Simulation summary

GaIn₃PAs₃ (Pmm2) | DFT-PBEsol | average volume per atom 26.1 Å³ per atom
rutile (titanium dioxide) | AM05 | average volume per atom 10.3 Å³ per atom; vs experimental value: volume 10.39 Å³/atom (diffraction)
AlCoCu (Pmmm) | DFT-PBE | average volume per atom 14.3 Å³ per atom
Ru₃NbZr₂Si₃ (Amm2), -1% [010] uniaxial strain | DFT-PBEsol | average volume per atom 15.1 Å³ per atom
RuCo₃Si₄ (R3) | SevenNet-l3i5 (machine-learned potential) | average volume per atom 11.5 Å³ per atom
Al4P3As (R3m) | DFT-PBE | average volume per atom 21.5 Å³ per atom
Hf₂BO (R3̄m) | MACE-MPA-0 (machine-learned potential) | average volume per atom 13.2 Å³ per atom
HgZnSeTe (P3m1), +3% biaxial strain in the (11-20) plane | DFT-PBEsol | average volume per atom 29.3 Å³ per atom
Pb₂ScSbO₆ (P4/mmm) | DFT-PBEsol | average volume per atom 13.3 Å³ per atom
Ni₃Pd₂Pt₃Si₄ (Pm), +1.5% [001] uniaxial strain | MACE-MPA-0 (machine-learned potential) | average volume per atom 13.5 Å³ per atom
Cu₂PF (P4̄m2) | DFT-PBE | average volume per atom 14.7 Å³ per atom
Ti₂Zr₂HfN₅ (R3̄m), +1% [0001] uniaxial strain | PET-OMAD-S (machine-learned potential) | average volume per atom 10.8 Å³ per atom
NiFe₃Zn₂O₈ (R3̄m) | PBE+U | average volume per atom 10.9 Å³ per atom
Sn3SiO8 (R-3) | PET-OMat-S+D3(BJ) (machine-learned potential) | average volume per atom 10.3 Å³ per atom
SbB₆N₇ (Fmm2) | PET-OMat-S+D3(BJ) (machine-learned potential) | average volume per atom 10.2 Å³ per atom
trigonal tellurium (P3₁21) | DFT (LDA) | average volume per atom 32.1 Å³ per atom; vs experimental value: volume 34.00 Å³/atom (diffraction)
beta-indium monoselenide (P6₃/mmc) | PBEsol+D3(BJ) | average volume per atom 27.6 Å³ per atom
CsGeI₂Br (Fmmm) | DFT-PBE | average volume per atom 40.8 Å³ per atom
wurtzite gallium nitride, (0001) plane strained biaxially by +2% | PET-OMAD-S (machine-learned potential) | average volume per atom 11.7 Å³ per atom; vs experimental value: unstrained GaN (P63mc): volume 11.52 Å³/atom (diffraction)
Cd₂SSe (P3m1), (0001) plane strained biaxially by +0.5% | DFT-PBEsol | average volume per atom 26.6 Å³ per atom
Li₂K₂AsBr (R3m), external pressure of 1 GPa | DFT (r2SCAN) | average volume per atom 31.5 Å³ per atom
Hf4TiWSi2O16 (P-4m2) | DFT (LDA) | average volume per atom 11.3 Å³ per atom
magnesium chromate (Cmcm) | PBEsol+U | average volume per atom 12.2 Å³ per atom; vs experimental value: volume 11.78 Å³/atom (diffraction)
BiP6 (C2/m), +1.5% uniaxial strain along [001] | PET-OMat-S (machine-learned potential) | average volume per atom 20.1 Å³ per atom